| formula | space group | case | method | V/N [Å³ per atom] | experimental value |
|---|---|---|---|---|---|
| tetragonal Ag3NbO4 | I-42m | - | PET-OMat-S (machine-learned potential) | 17 | - |
| tetragonal Sc2Co9Ga | P4/mmm | - | HISS | 14 | - |
| cubic manganese aluminum (MnAl) | Pm-3m | +0.5% biaxial strain parallel to (110) | r²SCAN | 14 | - |
| tetragonal Ta2V2NbCr7Mo4 | I-42m | - | PBEsol | 14 | - |
| hexagonal ZrFeGa | P-62m | - | MACE-MPA-0 (machine-learned potential) | 16 | - |
| monoclinic CuNbO3 | C2/m | - | PET-MAD-S 1.6 (machine-learned potential) | 14 | volume = 13.54 Å³/atom (diffraction) |
| orthorhombic Sr2Ca2SiGe | Imma | -3% biaxial strain parallel to (001) | HSE06 | 31 | - |
| monoclinic V8CrTa | C2/m | - | r²SCAN | 14 | - |
| trigonal Sr3MnBi2O9 | P-3m1 | - | HSE06 | 14 | - |
| Zn2SSe | Pm | - | r²SCAN | 21 | - |
| monoclinic HgSnSTe | P21/m | - | r²SCAN | 27 | - |
| cubic TiIrCu4 | F-43m | +1.2% biaxial strain parallel to (001) | HSE06 | 13 | - |
| CdO | Pm-3m | - | r²SCAN | 12 | CdO (Fm-3m): volume = 12.94 Å³/atom (diffraction) |
| monoclinic K4CuAgSbBi | Cm | +1.5% uniaxial strain parallel to [001] | PET-OMAD-S (machine-learned potential) | 33 | - |
| tetragonal Ru4Cu | I4/m | - | r²SCAN | 13 | - |
| hexagonal molybdenum digermanide (MoGe2) | P6222 | +1.5% biaxial strain parallel to (0001) | PBEsol | 15 | unstrained MoGe2 (Pnma): volume = 15.65 Å³/atom (diffraction) |
| tetragonal EuAgAl3 | I4mm | - | PET-OMat-S (machine-learned potential) | 21 | - |
| orthorhombic GeBi2S2Te2 | Imm2 | - | PET-OMAD-S (machine-learned potential) | 29 | - |
| monoclinic MgAg2TeSe4 | P2/m | - | PET-OMAD-S (machine-learned potential) | 22 | - |
| FeCo2PdNi4 | P-4m2 | - | EAM (force field) | 12 | - |
| orthorhombic Hf2B3C | Imm2 | - | r²SCAN | 10 | - |
| α-CO | P213 | - | LDA | 17 | - |
| rhombohedral barium stannate (BaSnO3) | R-3 | under an applied pressure of 10 GPa | BLYP+D3 | 16 | BaSnO3 (Pm-3m) at ambient pressure: volume = 13.87 Å³/atom (diffraction) |
| RuCu4Al2 | I4mm | - | BEEF-vdW | 14 | - |
| monoclinic BeMg2Zn2SeTe4 | Cm | - | PBEsol | 28 | - |
| AgAuAl2S4 | P2221 | - | PBEsol | 21 | - |
| cubic sodium selenoantimonate | - | - | r²SCAN | 26 | volume = 26.38 Å³/atom (diffraction) |
| monoclinic CuNCO | Cm | +2.4% uniaxial strain parallel to [010] | r²SCAN | 13 | - |
| LaAgS | P4/nmm | - | r²SCAN | 28 | - |
| rhombohedral Na2InBiI6 | R3 | - | HSE06 | 43 | - |
| hexagonal Ni3Fe | P63/mmc | - | PBEsol | 11 | Ni3Fe (Pm-3m): volume = 11.14 Å³/atom (diffraction) |
| monoclinic Sc2CuC2 | C2/m | - | PET-OMat-S (machine-learned potential) | 14 | - |